Q: What does the Boltzmann equation for a metal (on r2SCAN's electron-phonon coupling, with PBEsol's spin-orbit correction) give for Hf2CN (Fd-3m) (spin-orbit: if heavy)?
A: The phonon-limited resistivity at 300 K is 11.63 μΩ cm, the phonon-limited resistivity at 300 K along the best direction in r2SCAN, with any correction for spin-orbit coupling is 11.63 μΩ cm, the ratio of the highest to the lowest resistivity by direction in r2SCAN, with any correction for spin-orbit coupling is 1.00, the mean free path of electrons at 300 K in r2SCAN, with any correction for spin-orbit coupling is 9.6 nm, the Drude lifetime of the electrons at 300 K in r2SCAN, with any correction for spin-orbit coupling is 9.6 fs and the resistivity at 300 K of a square wire 8 nm wide in r2SCAN, with any correction for spin-orbit coupling is 19.0 μΩ cm.

Task: estimate the phonons alone in r2SCAN, at 300 K result for MgTi2N3 (Immm) (spin-orbit: if heavy).
Answer: phonon-limited resistivity at 300 K 26.29 μΩ cm and mean free path of electrons at 300 K in r2SCAN, with any correction for spin-orbit coupling 5.5 nm

Task: estimate the phonons alone in PBEsol, with the spins held in order, at 300 K result for tetragonal MnCo3 (P4/mmm).
Answer: phonon-limited resistivity at 300 K 8.75 μΩ cm and phonon-limited mean free path of electrons at 300 K 18.0 nm

Task: estimate the phonons alone in r2SCAN, at 300 K result for orthorhombic CoNi2Ga2Ge (Amm2) (spin-orbit: if heavy).
Answer: phonon-limited resistivity at 300 K 6.80 μΩ cm and mean free path of electrons at 300 K in r2SCAN, with any correction for spin-orbit coupling 19.1 nm

Q: What does phonons alone in PBEsol, with the spins held in order, at 300 K give for hexagonal Ni3Pt (P6_3/mmc)?
A: The phonon-limited resistivity at 300 K is 3.84 μΩ cm and the phonon-limited mean free path of electrons at 300 K is 42.8 nm.

Task: estimate the phonons alone in PBEsol, with the spins held in order, at 300 K result for L10 MnGa (P4/mmm) (remark: relaxed again to a c axis 6% shorter than its try's).
Answer: phonon-limited resistivity at 300 K 19.60 μΩ cm and phonon-limited mean free path of electrons at 300 K 8.7 nm

Task: estimate the phonons alone in PBEsol, with the spins held in order, at 300 K result for FeNi2Zn (P4/mmm).
Answer: phonon-limited resistivity at 300 K 4.38 μΩ cm and phonon-limited mean free path of electrons at 300 K 28.6 nm

Q: What does the Boltzmann equation for a metal (on r2SCAN's electron-phonon coupling, with PBEsol's spin-orbit correction) give for orthorhombic CaIrSi (Pnma) (spin-orbit: if heavy)?
A: The phonon-limited resistivity at 300 K is 42.04 μΩ cm, the phonon-limited resistivity at 300 K along the best direction in r2SCAN, with any correction for spin-orbit coupling is 25.97 μΩ cm, the ratio of the highest to the lowest resistivity by direction in r2SCAN, with any correction for spin-orbit coupling is 3.22, the mean free path of electrons at 300 K is 5.5 nm, the Drude lifetime of the electrons at 300 K in r2SCAN, with any correction for spin-orbit coupling is 12.7 fs and the resistivity at 300 K of a square wire 8 nm wide in r2SCAN, with any correction for spin-orbit coupling is 36.0 μΩ cm.

Task: estimate the phonons alone in r2SCAN, at 300 K result for hexagonal BaGaC3 (P6/mmm) (spin-orbit: if heavy).
Answer: phonon-limited resistivity at 300 K 29.70 μΩ cm and mean free path of electrons at 300 K in r2SCAN, with any correction for spin-orbit coupling 8.8 nm

Q: What does phonons alone in PBEsol, with the spins held in order, at 300 K give for cubic MnCo (Pm-3m)?
A: The phonon-limited resistivity at 300 K is 7.52 μΩ cm and the phonon-limited mean free path of electrons at 300 K is 21.6 nm.

Q: What does the Boltzmann equation for a metal (on r2SCAN's electron-phonon coupling, with PBEsol's spin-orbit correction) give for cubic Hf4C3N (Pm-3m) (spin-orbit: if heavy)?
A: The phonon-limited resistivity at 300 K is 14.72 μΩ cm, the phonon-limited resistivity at 300 K along the best direction in r2SCAN, with any correction for spin-orbit coupling is 14.72 μΩ cm, the ratio of the highest to the lowest resistivity by direction in r2SCAN, with any correction for spin-orbit coupling is 1.00, the mean free path of electrons at 300 K in r2SCAN, with any correction for spin-orbit coupling is 12.0 nm, the Drude lifetime of the electrons at 300 K in r2SCAN, with any correction for spin-orbit coupling is 13.3 fs and the resistivity at 300 K of a square wire 8 nm wide in r2SCAN, with any correction for spin-orbit coupling is 27.2 μΩ cm.

Task: estimate the phonons alone in r2SCAN, at 300 K result for tetragonal Y4GaS3 (I4/mmm) (spin-orbit: if heavy).
Answer: phonon-limited resistivity at 300 K 24.26 μΩ cm and mean free path of electrons at 300 K in r2SCAN, with any correction for spin-orbit coupling 13.3 nm

Q: What does phonons alone in r2SCAN, at 300 K give for hexagonal Ti2AlO (P6_3/mmc) (spin-orbit: if heavy)?
A: The phonon-limited resistivity at 300 K is 54.86 μΩ cm and the mean free path of electrons at 300 K in r2SCAN, with any correction for spin-orbit coupling is 3.6 nm.

Task: estimate the phonons alone in r2SCAN, at 300 K result for Y4ZrRuRhN (C2) (spin-orbit: if heavy).
Answer: phonon-limited resistivity at 300 K 179.49 μΩ cm and mean free path of electrons at 300 K 1.9 nm

Task: estimate the the Boltzmann equation for a metal (on r2SCAN's electron-phonon coupling, with PBEsol's spin-orbit correction) result for HfTi2AlB8 (P6/mmm) (spin-orbit: if heavy).
Answer: phonon-limited resistivity at 300 K 13.17 μΩ cm, phonon-limited resistivity at 300 K along the best direction in r2SCAN, with any correction for spin-orbit coupling 12.50 μΩ cm, ratio of the highest to the lowest resistivity by direction in r2SCAN, with any correction for spin-orbit coupling 1.18, mean free path of electrons at 300 K in r2SCAN, with any correction for spin-orbit coupling 16.7 nm, Drude lifetime of the electrons at 300 K in r2SCAN, with any correction for spin-orbit coupling 25.5 fs and resistivity at 300 K of a square wire 8 nm wide in r2SCAN, with any correction for spin-orbit coupling 31.5 μΩ cm

Task: estimate the phonons alone in PBEsol, with the spins held in order, at 300 K result for tetragonal Fe2B (I4/mcm).
Answer: phonon-limited resistivity at 300 K 16.53 μΩ cm and phonon-limited mean free path of electrons at 300 K 6.5 nm
In the lab, it shows a resistivity of 38 μΩ cm (293 K).

Task: estimate the the Boltzmann equation for a metal (on r2SCAN's electron-phonon coupling, with PBEsol's spin-orbit correction) result for rhombohedral Th4C3N (R-3m) (spin-orbit: if heavy).
Answer: phonon-limited resistivity at 300 K 65.02 μΩ cm, phonon-limited resistivity at 300 K along the best direction in r2SCAN, with any correction for spin-orbit coupling 54.43 μΩ cm, ratio of the highest to the lowest resistivity by direction in r2SCAN, with any correction for spin-orbit coupling 1.96, mean free path of electrons at 300 K 4.5 nm, Drude lifetime of the electrons at 300 K in r2SCAN, with any correction for spin-orbit coupling 7.5 fs and resistivity at 300 K of a square wire 8 nm wide in r2SCAN, with any correction for spin-orbit coupling 80.9 μΩ cm

Task: estimate the the Boltzmann equation for a metal (on r2SCAN's electron-phonon coupling, with PBEsol's spin-orbit correction) result for Zr4Mo3Re5 (P-6m2) (spin-orbit: if heavy).
Answer: phonon-limited resistivity at 300 K 81.11 μΩ cm, phonon-limited resistivity at 300 K along the best direction in r2SCAN, with any correction for spin-orbit coupling 81.02 μΩ cm, ratio of the highest to the lowest resistivity by direction in r2SCAN, with any correction for spin-orbit coupling 1.00, mean free path of electrons at 300 K 2.2 nm, Drude lifetime of the electrons at 300 K in r2SCAN, with any correction for spin-orbit coupling 6.3 fs and resistivity at 300 K of a square wire 8 nm wide in r2SCAN, with any correction for spin-orbit coupling 97.9 μΩ cm

Task: estimate the phonons alone in PBEsol, with the spins held in order, at 300 K result for tetragonal Fe3Co4 (I4/mmm).
Answer: phonon-limited resistivity at 300 K 2.38 μΩ cm and phonon-limited mean free path of electrons at 300 K 63.2 nm

Q: What does phonons alone in r2SCAN, at 300 K give for orthorhombic NbGaSi (Fdd2) (spin-orbit: if heavy)?
A: The phonon-limited resistivity at 300 K is 20.69 μΩ cm and the mean free path of electrons at 300 K in r2SCAN, with any correction for spin-orbit coupling is 8.7 nm.

Task: estimate the phonons alone in r2SCAN, at 300 K result for Y3As2Se (Immm) (spin-orbit: if heavy).
Answer: phonon-limited resistivity at 300 K 16.95 μΩ cm and mean free path of electrons at 300 K in r2SCAN, with any correction for spin-orbit coupling 13.3 nm

Q: What does phonons alone in PBEsol, with the spins held in order, at 300 K give for cubic NbMnFeCo (F-43m)?
A: The phonon-limited resistivity at 300 K is 15.32 μΩ cm and the phonon-limited mean free path of electrons at 300 K is 11.6 nm.

Q: What does phonons alone in r2SCAN, at 300 K give for cubic Zr4CN3 (Pm-3m) (spin-orbit: if heavy)?
A: The phonon-limited resistivity at 300 K is 15.78 μΩ cm and the mean free path of electrons at 300 K in r2SCAN, with any correction for spin-orbit coupling is 6.0 nm.

Task: estimate the phonons alone in r2SCAN, at 300 K result for Ni2AlSi3 (P-4m2) (spin-orbit: if heavy).
Answer: phonon-limited resistivity at 300 K 5.48 μΩ cm and mean free path of electrons at 300 K in r2SCAN, with any correction for spin-orbit coupling 28.0 nm

Q: What does phonons alone in PBEsol, with the spins held in order, at 300 K give for Fe3Ni (Pm-3n)?
A: The phonon-limited resistivity at 300 K is 13.16 μΩ cm and the phonon-limited mean free path of electrons at 300 K is 13.3 nm.

Task: estimate the phonons alone in r2SCAN, at 300 K result for ReB2-type RuB2 (spin-orbit: if heavy).
Answer: phonon-limited resistivity at 300 K 35.88 μΩ cm and mean free path of electrons at 300 K in r2SCAN, with any correction for spin-orbit coupling 6.0 nm
Measurements on RuB2 (orthorhombic layered, puckered boron honeycomb, Pmmn) find a resistivity of 22.5 μΩ cm (315 K, electrical transport).

Task: estimate the phonons alone in r2SCAN, at 300 K result for LiSc2O3 (Immm) (spin-orbit: if heavy).
Answer: phonon-limited resistivity at 300 K 26.09 μΩ cm and mean free path of electrons at 300 K in r2SCAN, with any correction for spin-orbit coupling 5.8 nm

Task: estimate the phonons alone in r2SCAN, at 300 K result for hexagonal ZrBeSi (P6_3/mmc) (spin-orbit: if heavy).
Answer: phonon-limited resistivity at 300 K 14.67 μΩ cm and mean free path of electrons at 300 K in r2SCAN, with any correction for spin-orbit coupling 30.8 nm

Task: estimate the the Boltzmann equation for a metal (on r2SCAN's electron-phonon coupling, with PBEsol's spin-orbit correction) result for orthorhombic Li3Pt4Ge (Cmmm) (spin-orbit: if heavy).
Answer: phonon-limited resistivity at 300 K 5.79 μΩ cm, phonon-limited resistivity at 300 K along the best direction in r2SCAN, with any correction for spin-orbit coupling 5.57 μΩ cm, ratio of the highest to the lowest resistivity by direction in r2SCAN, with any correction for spin-orbit coupling 1.11, mean free path of electrons at 300 K in r2SCAN, with any correction for spin-orbit coupling 37.5 nm, Drude lifetime of the electrons at 300 K in r2SCAN, with any correction for spin-orbit coupling 33.5 fs and resistivity at 300 K of a square wire 8 nm wide in r2SCAN, with any correction for spin-orbit coupling 28.7 μΩ cm

Task: estimate the phonons alone in r2SCAN, at 300 K result for Ti4ON4 (I4/m) (spin-orbit: if heavy).
Answer: phonon-limited resistivity at 300 K 29.45 μΩ cm and mean free path of electrons at 300 K in r2SCAN, with any correction for spin-orbit coupling 5.2 nm

Task: estimate the phonons alone in r2SCAN, at 300 K result for Ti2V2AlC3 MAX phase (spin-orbit: if heavy).
Answer: phonon-limited resistivity at 300 K 23.97 μΩ cm and mean free path of electrons at 300 K in r2SCAN, with any correction for spin-orbit coupling 8.6 nm

Task: estimate the phonons alone in PBEsol, with the spins held in order, at 300 K result for FeCoPd2 (P4/mmm).
Answer: phonon-limited resistivity at 300 K 2.65 μΩ cm and phonon-limited mean free path of electrons at 300 K 63.2 nm